Computed values

compound  space group  case  method  remark  result  experiment
NiCu2Zn  P4/mmm  -  DFT (PBEsol)  -  mean linear thermal expansion at 300 K in the full quasi-harmonic approximation by PBEsol 14.8 10⁻⁶/K; share of the positive part of the expansion at 300 K that modes with a negative Grüneisen parameter cancel, by PBEsol 0.00 %  -
CuGePS  Pca21  temperature: 600, bands: hse06, carriers: electrons, doping: 19  perturbation theory (r²SCAN)  -  electronic permittivity, as AMSET was given it 11.7  -
orthorhombic Ir1 S1 Sb1  Pca2_1  -  r²SCAN+rVV10  -  shear modulus 100 GPa; Young's modulus 248 GPa  -
alpha-CuVO3  R-3  -  DFT (r2SCAN)  -  density 4.90 g/cm³; energy above competing phases 51 meV/atom; cohesive energy 5.28 eV/atom  -
tetragonal Cr1 O6 Sb1 Sn1  P4_2nm  -  r²SCAN+U, for one domain at 0 K  -  size of the longitudinal piezoelectric coefficient d along c 0.2 pC/N  -
orthorhombic Pr1 Sn1 Zn1  Pnma  -  DFT (r2SCAN)  4f moments left out; the magnetic order is undecided  magnetic moment 0.08 μB/atom  -
orthorhombic O1 Rh1 Sc3  Cmcm  -  DFT (r2SCAN)  -  shear modulus 44 GPa; Young's modulus 119 GPa  -
Li7W5O16  Cm  -  DFT (r2SCAN)  -  density 7.16 g/cm³; energy above competing phases 65 meV/atom; cohesive energy 5.72 eV/atom; states at Fermi level 0.02 per eV per atom  -
rhombohedral Pb1 S2 Ti1  R-3m  -  DFT (r2SCAN)  -  shear modulus 19 GPa; Young's modulus 52 GPa  -
Li4VO4F  P21  -  DFT (r2SCAN)  -  volume 10.4 Å³/atom  -
tetragonal Al2 Ba1 In2  I4/mmm  (110) surface plane  DFT (r2SCAN)  -  work function 3.53 eV  -
SrMgAg2  P63/mmc  -  phonons alone in r²SCAN, at 300 K  -  mean free path of electrons at 300 K in r2SCAN, with any correction for spin-orbit coupling 13.2 nm; phonon-limited resistivity at 300 K in r2SCAN, with any correction for spin-orbit coupling 10.69 μΩ cm  -
rhombohedral Ge1 Rh1 Sr2  R3m  -  optB86b-vdW  -  magnetic moment 0.00 μB/atom  -
Sc3Se2S2  C2/m  -  isotropic Eliashberg theory in r²SCAN  -  superconducting temperature by isotropic Eliashberg theory in r2SCAN, with any correction for spin-orbit coupling 0.0 K  -
monoclinic Al2 Si1 Te1  C2/m  -  r²SCAN+rVV10  -  theoretical Kane energy of the transition across the least direct gap 0.00 eV  -
orthorhombic In4 Pd1 Sr1  Cmcm  -  a learned potential, harmonic, on a structure that the potential relaxed and DFT didn't  -  lowest optical phonon at Γ (negative if imaginary) by a learned potential 44 cm⁻¹; highest phonon at Γ without the LO shift by a learned potential 186 cm⁻¹; lowest phonon among the waves that double the cell (negative if imaginary) by a learned potential 30 cm⁻¹; most imaginary phonon (negative, or 0 if there is none) by a learned potential 0 cm⁻¹; top of the phonon spectrum by a learned potential 189 cm⁻¹; mean phonon frequency by a learned potential 104 cm⁻¹  -
monoclinic S2 Se1 Zr2  C2/m  -  r²SCAN, for the best-conducting or the mean polarisation  above a zero of ε1 at 2.12 eV that is too damped to count  energy of the lowest plasmon for the best-conducting or the mean polarisation 19.75 eV  -
hexagonal Lu1 N2 Nb1  P6_3/mmc  -  hybrid DFT (HSE06)  -  theoretical band gap 0.58 eV  -
monoclinic Ge1 Mg2 N4 Sn1  Pc  (010) surface plane  DFT (r2SCAN)  -  surface energy 1.77 J/m2  -
cubic Rh  Pm-3m  -  DFT (r2SCAN)  -  depth of absorption at 30.4 nm by TDDFT 13.5 nm; depth of absorption at 58.4 nm by TDDFT 6.4 nm; reflectance at 30.4 nm by TDDFT 2.52 %; reflectance at 58.4 nm by TDDFT 11.0 %  -
β-Li2TiO3  C2/c  -  DFT (r2SCAN)  -  lattice thermal conductivity along a at 300 K by the Boltzmann equation in r2SCAN 3.10 W/(m K); lattice thermal conductivity along b at 300 K by the Boltzmann equation in r2SCAN 3.53 W/(m K); lattice thermal conductivity along c at 300 K by the Boltzmann equation in r2SCAN 2.36 W/(m K); free path beyond which half of the heat is carried at 300 K by the Boltzmann equation in r2SCAN 7.7 nm; mean lattice thermal conductivity with one isotope of each element at 300 K by the Boltzmann equation in r2SCAN 3.02 W/(m K); share of the heat-carrying phonons' scattering that is by four-phonon collisions at 300 K by the Boltzmann equation in r2SCAN 22.8 %  thermal conductivity 3 W/(m K) (polycrystal, 300 K, laser flash diffusivity and heat capacity)
tetragonal Al4 Ce1 Co1 Si2  P4/mmm  -  DFT (r2SCAN)  the magnetic order is undecided  magnetic moment 0.00 μB/atom  -
In2GeS  P-4m2  -  r²SCAN+rVV10  -  bulk modulus 54 GPa  -
Zn3TeSe2  Cc  -  HSEsol  -  magnetic moment 0.00 μB/atom  -